LiZnNO₄ (space group I4̄, #82) was studied in r2SCAN+rVV10 (remark: doubtful), where its hole mass (harmonic mean over directions) equals 3.370 m_e.

PtBr2ClI (space group C2/m) was studied in r2SCAN+D3(BJ), where its hole mass (harmonic mean over directions) equals 1.339 m_e, its shear modulus (Hill average) equals 13.10 GPa, its Young's modulus (Hill average) equals 33.56 GPa, its highest zone-centre vibration of the computed cell equals 283.5 cm⁻¹, its energy of mixing from PtCl3I and PtBr3I in the C2/m structure equals 11.59 meV/atom and its Poisson's ratio (Hill average) equals 0.281.

Within PBEsol, Mg5Hg2S6Se (space group Imm2) is found to have an energy of formation of -1.05 eV/atom.

CsRbK₂Cd₄As₄ (space group C2/m, #12) (uniaxial strain ε = +2.4% along [001]) was studied in HSE06, where its calculated band gap equals 0.38 eV.

Ba₂InO₃Br (space group P4/nmm, #129) (ε_biax = +2% in the (001) plane) was studied in GW (G0W0@HSE06), where its calculated band gap equals 3.53 eV.

3R-tungsten disulphide was studied in r2SCAN+rVV10, where its volume equals 18.1 Å³/atom. Experimentally, WS2 (R3m) has a volume of 17.74 Å³/atom (diffraction).

Within HSE06, Mg₄Zn₄Se₃S₅ (space group P1, #1) is found to have a calculated band gap of 3.58 eV.

Within optB88-vdW, ZrVAs2 (space group P63mc) (remark: not the ground state) is found to have a calculated band gap of 0.00 eV.